Calculated properties

FeSc(AsO4)2 [I-4m2] was studied in r²SCAN+U, where its dE_g/dP equals 28.5 meV/GPa, its calculated dE_g/d ln V equals -4.60 eV, its calculated volume deformation potential of the minimum direct band gap equals -4.58 eV, its logarithmic volume derivative of the magnetic moment equals 0.04 and its bulk modulus B equals 161 GPa. C2H8I3NSn [Pna2_1] was studied in r²SCAN+rVV10, where its dE_g/dP equals -95.8 meV/GPa, its calculated dE_g/d ln V equals 1.10 eV, its calculated volume deformation potential of the minimum direct band gap equals 1.08 eV and its bulk modulus B equals 11.5 GPa. K3Bi [P6_3cm] was studied in r²SCAN+rVV10, where its dE_g/dP equals 110 meV/GPa, its calculated dE_g/d ln V equals -1.32 eV, its calculated volume deformation potential of the minimum direct band gap equals -1.71 eV and its bulk modulus B equals 12.0 GPa. Within DFT (r2SCAN), K2LiAlP2 [Ibam] is found to have a dE_g/dP of 65.1 meV/GPa, a calculated dE_g/d ln V of -2.02 eV, a calculated volume deformation potential of the minimum direct band gap of -1.94 eV and a bulk modulus B of 31.0 GPa. Within r²SCAN+rVV10, C6H8MnO4S2 [P2_12_12] is found to have a dE_g/dP of -70.1 meV/GPa, a calculated dE_g/d ln V of 1.48 eV, a calculated volume deformation potential of the minimum direct band gap of 1.46 eV, a logarithmic volume derivative of the magnetic moment of 0.01 and a bulk modulus B of 21.1 GPa. In the lab, Bi2Te3 (R-3m) shows a pressure slope of the gap of -20 meV/GPa. In the lab, Bi2Te3 (alpha, rhombohedral tetradymite, R-3m) shows a bulk modulus of 32.5 GPa. Bi2Te3 [P-3m1] was studied in r²SCAN+rVV10, where its dE_g/dP equals -103 meV/GPa, its calculated dE_g/d ln V equals 2.85 eV, its calculated volume deformation potential of the minimum direct band gap equals 2.85 eV and its bulk modulus B equals 27.6 GPa. Within DFT (r2SCAN), Sr2P2O7 [Pnma] is found to have a dE_g/dP of 52.2 meV/GPa, a calculated dE_g/d ln V of -3.55 eV, a calculated volume deformation potential of the minimum direct band gap of -3.55 eV and a bulk modulus B of 68.1 GPa. La4N2Te3 [C2/m] was studied in r²SCAN+rVV10, where its dE_g/dP equals -36.5 meV/GPa, its calculated dE_g/d ln V equals 1.72 eV, its calculated volume deformation potential of the minimum direct band gap equals 3.77 eV and its bulk modulus B equals 47.2 GPa. Ba2CaCu2ZnO6 [P4/mmm] was studied in DFT (r2SCAN), where its dE_g/dP equals 3.2 meV/GPa, its calculated dE_g/d ln V equals -0.27 eV, its calculated volume deformation potential of the minimum direct band gap equals -1.59 eV, its logarithmic volume derivative of the magnetic moment equals 0.17 and its bulk modulus B equals 85.0 GPa. Within DFT (r2SCAN), orthorhombic LiTiO(PO4) is found to have a dE_g/dP of 21.1 meV/GPa, a calculated dE_g/d ln V of -2.26 eV, a calculated volume deformation potential of the minimum direct band gap of -2.24 eV and a bulk modulus B of 107 GPa. Within r²SCAN+U, Ca2CoReO6 [P2_1/c] is found to have a dE_g/dP of -2.3 meV/GPa, a calculated dE_g/d ln V of 0.35 eV, a calculated volume deformation potential of the minimum direct band gap of 0.80 eV, a logarithmic volume derivative of the magnetic moment of 0.24 and a bulk modulus B of 151 GPa. Ba2YCu2InO7 [P4/mmm] was studied in DFT (r2SCAN), where its dE_g/dP equals 1.2 meV/GPa, its calculated dE_g/d ln V equals -0.14 eV, its calculated volume deformation potential of the minimum direct band gap equals -1.99 eV, its logarithmic volume derivative of the magnetic moment equals 0.14 and its bulk modulus B equals 112 GPa. ZrGeSeS3 [Cmc2_1] was studied in r²SCAN+rVV10, where its dE_g/dP equals -65.0 meV/GPa, its calculated dE_g/d ln V equals 1.80 eV, its calculated volume deformation potential of the minimum direct band gap equals 2.14 eV and its bulk modulus B equals 27.8 GPa. Bi2MnInO6 [P1] was studied in r²SCAN+U, where its dE_g/dP equals -34.6 meV/GPa, its calculated dE_g/d ln V equals 2.85 eV, its calculated volume deformation potential of the minimum direct band gap equals 1.79 eV, its logarithmic volume derivative of the magnetic moment equals 0.13 and its bulk modulus B equals 82.4 GPa. AuIn5Se8 [C2] was studied in r²SCAN+rVV10, where its dE_g/dP equals -2.4 meV/GPa, its calculated dE_g/d ln V equals 0.08 eV, its calculated volume deformation potential of the minimum direct band gap equals 0.08 eV and its bulk modulus B equals 34.2 GPa. ScIn2AlO6 [R3] was studied in DFT (r2SCAN), where its dE_g/dP equals 27.0 meV/GPa, its calculated dE_g/d ln V equals -5.04 eV, its calculated volume deformation potential of the minimum direct band gap equals -5.04 eV and its bulk modulus B equals 186 GPa. Within r²SCAN+rVV10, C6H4BrCu2N5 [Cc] is found to have a dE_g/dP of -27.4 meV/GPa, a calculated dE_g/d ln V of 0.61 eV, a calculated volume deformation potential of the minimum direct band gap of -0.40 eV and a bulk modulus B of 22.3 GPa. Within r²SCAN+rVV10, Sr2B2S5 [P1] is found to have a dE_g/dP of -126 meV/GPa, a calculated dE_g/d ln V of 2.69 eV, a calculated volume deformation potential of the minimum direct band gap of 1.47 eV and a bulk modulus B of 21.3 GPa. Within r²SCAN+rVV10, BaGa2SiSe6 [P1] is found to have a dE_g/dP of -92.9 meV/GPa, a calculated dE_g/d ln V of 3.19 eV, a calculated volume deformation potential of the minimum direct band gap of 2.76 eV and a bulk modulus B of 34.3 GPa. Cs2NaMn(CN)6 [P2_1/c] was studied in DFT (r2SCAN), where its dE_g/dP equals -22.9 meV/GPa, its calculated dE_g/d ln V equals 0.45 eV, its calculated volume deformation potential of the minimum direct band gap equals 0.45 eV, its logarithmic volume derivative of the magnetic moment equals -0.03 and its bulk modulus B equals 19.8 GPa. C14H14N8NiO2 [P21/c] was studied in r²SCAN+rVV10, where its dE_g/dP equals -24.8 meV/GPa, its calculated dE_g/d ln V equals 0.35 eV, its calculated volume deformation potential of the minimum direct band gap equals 0.35 eV, its logarithmic volume derivative of the magnetic moment equals -0.01 and its bulk modulus B equals 14.1 GPa. Within DFT (r2SCAN), CsNbO3 [P2_1/c] is found to have a dE_g/dP of 36.7 meV/GPa, a calculated dE_g/d ln V of -1.51 eV, a calculated volume deformation potential of the minimum direct band gap of -1.69 eV and a bulk modulus B of 41.3 GPa. Within DFT (r2SCAN), CuTeF6 [C2/c] is found to have a dE_g/dP of 23.5 meV/GPa, a calculated dE_g/d ln V of -0.66 eV, a calculated volume deformation potential of the minimum direct band gap of -0.24 eV, a logarithmic volume derivative of the magnetic moment of -0.21 and a bulk modulus B of 28.1 GPa. Ca2FeAl2Si4BO16 [P-1] was studied in r²SCAN+U, where its dE_g/dP equals 9.8 meV/GPa, its calculated dE_g/d ln V equals -1.23 eV, its calculated volume deformation potential of the minimum direct band gap equals -1.45 eV, its logarithmic volume derivative of the magnetic moment equals 0.01 and its bulk modulus B equals 125 GPa. RbAlP2S7 [C2] was studied in r²SCAN+rVV10, where its dE_g/dP equals -25.7 meV/GPa, its calculated dE_g/d ln V equals 0.56 eV, its calculated volume deformation potential of the minimum direct band gap equals 0.56 eV and its bulk modulus B equals 21.6 GPa. LaRuSbO6 [P312] was studied in DFT (r2SCAN), where its dE_g/dP equals -3.0 meV/GPa, its calculated dE_g/d ln V equals 0.42 eV, its calculated volume deformation potential of the minimum direct band gap equals 0.42 eV, its logarithmic volume derivative of the magnetic moment equals 0.10 and its bulk modulus B equals 139 GPa. GeAs4Se8 [F-43m] was studied in r²SCAN+rVV10, where its dE_g/dP equals -11.0 meV/GPa, its calculated dE_g/d ln V equals 0.44 eV, its calculated volume deformation potential of the minimum direct band gap equals -0.03 eV and its bulk modulus B equals 40.2 GPa. Within r²SCAN+rVV10, Ba2ZnAsN [P2_1/m] is found to have a dE_g/dP of -5.6 meV/GPa, a calculated dE_g/d ln V of 0.27 eV, a calculated volume deformation potential of the minimum direct band gap of 1.21 eV and a bulk modulus B of 48.2 GPa. Within r²SCAN+rVV10, Cu2O(SeO3)2 [Pba2] is found to have a dE_g/dP of 8.7 meV/GPa, a calculated dE_g/d ln V of -0.31 eV, a calculated volume deformation potential of the minimum direct band gap of -0.35 eV and a bulk modulus B of 36.2 GPa. BaZnF6 [R-3m] was studied in DFT (r2SCAN), where its dE_g/dP equals -8.6 meV/GPa, its calculated dE_g/d ln V equals 0.47 eV, its calculated volume deformation potential of the minimum direct band gap equals 0.33 eV, its logarithmic volume derivative of the magnetic moment equals 0.20 and its bulk modulus B equals 55.1 GPa. Within DFT (r2SCAN), MgZrSe2 [P6_3/mmc] is found to have a dE_g/dP of 2.2 meV/GPa, a calculated dE_g/d ln V of -0.19 eV, a calculated volume deformation potential of the minimum direct band gap of -1.82 eV and a bulk modulus B of 89.7 GPa. Dy2CdS4 [Fd-3m] was studied in r²SCAN+rVV10 (remark: 4f levels left out), where its dE_g/dP equals -15.4 meV/GPa, its calculated dE_g/d ln V equals 1.11 eV, its calculated volume deformation potential of the minimum direct band gap equals 1.11 eV and its bulk modulus B equals 71.7 GPa.